Simulation summary

When LuVO4 (space group I41/a) (on the lattice of ScVO4) is calculated with mBJ, the calculated smallest direct gap is 3.487 eV. In experiments on unstrained LuVO4 (I41/amd), the band gap is 3.79 eV (normal-incidence reflectance maximum).
When chalcostibite copper antimony disulfide (-2.4% uniaxial strain along [010]) is calculated with r²SCAN, the calculated smallest direct gap is 1.129 eV. Experimentally, unstrained CuSbS2 (Pnma) has a smallest direct gap of 1.45 eV (powder, diffuse reflectance).
When calcium peroxide (space group C2/c) (-1.5% biaxial strain in the (001) plane) is calculated with HSE06, the calculated smallest direct gap is 5.211 eV.
We ran HSE06 on chalcopyrite magnesium silicon nitride (space group I-42d) (at 20 GPa) and found that its calculated smallest direct gap is 5.045 eV. In the lab, MgSiN2 (Pna21) shows a smallest direct gap of 6.35 eV (film, optical transmittance).
We ran revPBE0 on Cs2H2SSe (space group Pm) and found that its calculated smallest direct gap is 4.831 eV.
When InTaO4 (space group C2/m) is calculated with HSE06, the calculated smallest direct gap is 5.638 eV.
We ran DD-r²SCANH on Mg₅HgO₆ (space group P-3m1) and found that its calculated smallest direct gap is 3.724 eV.
We ran LAK on Cu3N (space group Pm-3m) (+2.25% biaxial strain in the (001) plane, other dimensions held) and found that its calculated smallest direct gap is 1.272 eV. Experiment gives Cu3N (cubic anti-ReO3, Pm-3m) a smallest direct gap of 1.68 eV (film, 300 K, FTIR transmission and reflection).
We ran PBEsol on SrBe₂As₂ (space group I4/mmm) and found that its calculated smallest direct gap is 0.646 eV.
When SrLa₂TiO₆ (space group R-3) is calculated with PBEsol+U, the calculated smallest direct gap is 3.573 eV.
When titanium disulfide (space group Pbcn) is calculated with DD-RSH-CAM, the calculated smallest direct gap is 1.098 eV.
We ran TM on BaMg₂SbBi (space group P3m1) and found that its calculated smallest direct gap is 1.144 eV.
We ran PBEsol on TaIrSi (space group F-43m) (-2.25% biaxial strain in the (001) plane) and found that its calculated smallest direct gap is 1.154 eV.
When Ga₃AlP₃As (space group Cm) is calculated with AM05, the calculated smallest direct gap is 1.490 eV.
When Li₂InGaSe₄ (space group I-4) is calculated with r²SCAN+D4, the calculated smallest direct gap is 2.386 eV.
We ran r²SCAN on SrSnS3 (space group Pnma) and found that its calculated smallest direct gap is 1.122 eV.
We ran M06-SX on Sn₂SSe₃ (space group C2/m) and found that its calculated smallest direct gap is 1.482 eV.
We ran evGW@r²SCAN on SrZnSi₂N₄ (space group I-4) (on the lattice of CaZnSi2N4) and found that its calculated smallest direct gap is 4.229 eV.
We ran r²SCAN+D3(BJ) on Ag₂TeI₆ (space group P-31m) and found that its calculated smallest direct gap is 1.303 eV.
We ran r²SCAN+D3(BJ) on AlB₂N₃ (space group Cmc2₁) (at 8 GPa) and found that its calculated smallest direct gap is 5.223 eV.
We ran GLLB-SC on stannite Cu2CdSiTe4 (space group I-42m) and found that its calculated smallest direct gap is 1.181 eV.
When BaBi2B2O7 (space group R32) is calculated with B1WC, the calculated smallest direct gap is 3.865 eV.
When lead scandium niobate (space group P4/mmm) is calculated with BEEF-vdW, the calculated smallest direct gap is 1.491 eV. In the lab, Pb2ScNbO6 (alloy, Pm-3m) shows a band gap of 3.2 eV (optical absorption edge).
We ran TPSSh on Y2Se3 (space group R-3m) and found that its calculated smallest direct gap is 3.033 eV.
We ran rSCAN on BaNbNO₂ (space group P4mm) and found that its calculated smallest direct gap is 2.281 eV.
We ran DD-r²SCANH on lead tetrachloride (space group C2/c) and found that its calculated smallest direct gap is 4.308 eV.
When CdZn₃O₄ (space group P-4m2) is calculated with optB86b-vdW, the calculated smallest direct gap is 0.255 eV. When CdZn3O4 (alloy, P63mc) is measured, the band gap is 2.46 eV (film, near-band-edge luminescence).
When Cs₂Ga₂BrCl₅ (space group P1) is calculated with HSE12s, the calculated smallest direct gap is 4.873 eV.
We ran rVV10 on Al₂Te₅ (space group Cc) (on the lattice of In2Te5) and found that its calculated smallest direct gap is 0.854 eV.
We ran HSE06 on K₆O₂S (space group P-31m) (at 6 GPa) and found that its calculated smallest direct gap is 2.847 eV.
We ran r²SCAN0 on 8H-SiC (space group P63mc) (-1.5% uniaxial strain along [1-100]) and found that its calculated smallest direct gap is 4.802 eV. In the lab, unstrained SiC (cubic, F-43m) shows a smallest direct gap of 6.0 eV (300 K).
When Hg3ZnSe4 (space group R3m) is calculated with HSE06, the calculated smallest direct gap is 0.193 eV.